{"compound": "trigonal Hf₂N₃Y", "space_group": "P3̄m1", "system": "-1% uniaxial strain along [0001]", "method": "SevenNet-0 (machine-learned potential)", "remark": "without LO-TO splitting", "maximum zone-center phonon frequency (no LO-TO splitting) [cm⁻¹]": 431}
{"compound": "rhombohedral AuBiMg", "space_group": "R3̄m", "method": "DFT-PBEsol", "remark": "without LO-TO splitting", "maximum zone-center phonon frequency (no LO-TO splitting) [cm⁻¹]": 236}
{"compound": "cubic InPd₃", "space_group": "Pm3̄m", "system": "+2% uniaxial strain along [001]", "method": "DFT-HSE06", "remark": "without LO-TO splitting", "maximum zone-center phonon frequency (no LO-TO splitting) [cm⁻¹]": 195}
{"compound": "tetragonal BiCa₂Rb₂Sb", "space_group": "P4mm", "system": "+3% uniaxial strain along [100], other dimensions held", "method": "DFT-r2SCAN", "remark": "without LO-TO splitting", "maximum zone-center phonon frequency (no LO-TO splitting) [cm⁻¹]": 191}
{"compound": "Pt2AgGa2", "space_group": "P-3m1", "system": "on the lattice of Pt2ZnGa2", "method": "PET-OMat-S (machine-learned potential)", "remark": "without LO-TO splitting", "maximum zone-center phonon frequency (no LO-TO splitting) [cm⁻¹]": 208}
{"compound": "rock-salt zirconium(IV) carbide", "method": "DFT (LDA)", "remark": "without LO-TO splitting", "maximum zone-center phonon frequency (no LO-TO splitting) [cm⁻¹]": 452, "measured": "zone-centre TO phonon = 13 THz (zone-centre optical mode, TO and LO not distinguished)"}
{"compound": "GaBP2", "space_group": "P3m1", "system": "+3% biaxial strain in the (0001) plane, other dimensions held", "method": "DFT-HSE06", "remark": "without LO-TO splitting", "maximum zone-center phonon frequency (no LO-TO splitting) [cm⁻¹]": 741}
{"compound": "monoclinic Ba₂O₈Sn₃", "space_group": "C2/m", "system": "-0.75% biaxial strain in the (001) plane", "method": "rigid-ion Morse (force field)", "remark": "without LO-TO splitting", "maximum zone-center phonon frequency (no LO-TO splitting) [cm⁻¹]": 743}
{"compound": "Pb5SSe3Te", "space_group": "I4mm", "method": "DFT-r2SCAN", "remark": "without LO-TO splitting", "maximum zone-center phonon frequency (no LO-TO splitting) [cm⁻¹]": 202}
{"compound": "CaReF6", "space_group": "R-3", "system": "-2% biaxial strain in the (11-20) plane", "method": "DFT-HSE06", "remark": "without LO-TO splitting", "maximum zone-center phonon frequency (no LO-TO splitting) [cm⁻¹]": 671}
{"compound": "cubic Ag₂AlF₆Li", "space_group": "Fm3̄m", "method": "PET-MAD-S 1.6 (machine-learned potential)", "remark": "without LO-TO splitting", "maximum zone-center phonon frequency (no LO-TO splitting) [cm⁻¹]": 592}
{"compound": "monoclinic GeO₄Ti", "space_group": "Cc", "system": "+2% biaxial strain in the (100) plane", "method": "SevenNet-0 (machine-learned potential)", "remark": "without LO-TO splitting", "maximum zone-center phonon frequency (no LO-TO splitting) [cm⁻¹]": 982}
{"compound": "orthorhombic CsH₂IS", "space_group": "Pmma", "method": "PET-OMat-S (machine-learned potential)", "remark": "doubtful: it relaxed to a cell whose proportions differ from the given one's by over 8%; without LO-TO splitting", "maximum zone-center phonon frequency (no LO-TO splitting) [cm⁻¹]": 2440}
{"compound": "B-ditantalum pentoxide", "system": "-1.5% biaxial strain in the (001) plane, other dimensions held", "method": "DFT-r2SCAN", "remark": "without LO-TO splitting", "maximum zone-center phonon frequency (no LO-TO splitting) [cm⁻¹]": 972}
{"compound": "cubic As₄S₈Si", "space_group": "F4̄3m", "system": "at 2 GPa", "method": "DFT-r2SCAN", "remark": "without LO-TO splitting", "maximum zone-center phonon frequency (no LO-TO splitting) [cm⁻¹]": 487}
{"compound": "zinc-blende boron monoarsenide", "system": "+3% uniaxial strain along [001]", "method": "DFT-PBEsol", "remark": "without LO-TO splitting", "maximum zone-center phonon frequency (no LO-TO splitting) [cm⁻¹]": 679, "measured": "unstrained BAs (zinc blende, F-43m): highest zone-centre phonon = 698 cm⁻¹ (single crystal, 294 K, Raman spectroscopy)"}
{"compound": "tetragonal Ag₄O₃", "space_group": "I4₁/amd", "method": "DFT-r2SCAN", "remark": "without LO-TO splitting", "maximum zone-center phonon frequency (no LO-TO splitting) [cm⁻¹]": 527}
{"compound": "tetragonal Cd₂GaLiS₄", "space_group": "I4̄2m", "system": "+3% biaxial strain in the (001) plane", "method": "DFT-PBEsol", "remark": "without LO-TO splitting", "maximum zone-center phonon frequency (no LO-TO splitting) [cm⁻¹]": 338}
{"compound": "orthorhombic B₂HfRe", "space_group": "Amm2", "method": "DFT-PBEsol", "remark": "without LO-TO splitting", "maximum zone-center phonon frequency (no LO-TO splitting) [cm⁻¹]": 673}
{"compound": "monoclinic H₂Rb₂Se", "space_group": "C2/c", "method": "DFT-PBEsol", "remark": "without LO-TO splitting", "maximum zone-center phonon frequency (no LO-TO splitting) [cm⁻¹]": 4013}
{"compound": "trigonal Bi₄S₃Sb₂", "space_group": "P3̄m1", "method": "optB88-vdW", "remark": "without LO-TO splitting", "maximum zone-center phonon frequency (no LO-TO splitting) [cm⁻¹]": 206}
{"compound": "tetragonal H₄PtSr₂", "space_group": "I4/mmm", "system": "+2% biaxial strain in the (001) plane, other dimensions held", "method": "LDA+SOC", "remark": "without LO-TO splitting", "maximum zone-center phonon frequency (no LO-TO splitting) [cm⁻¹]": 2006}
{"compound": "rhombohedral O₆Pb₃Sn", "space_group": "R3̄", "method": "DFT (LDA)", "remark": "without LO-TO splitting", "maximum zone-center phonon frequency (no LO-TO splitting) [cm⁻¹]": 646}
{"compound": "tetragonal CuPt₂", "space_group": "I4/mmm", "method": "EAM (force field)", "remark": "without LO-TO splitting", "maximum zone-center phonon frequency (no LO-TO splitting) [cm⁻¹]": 215}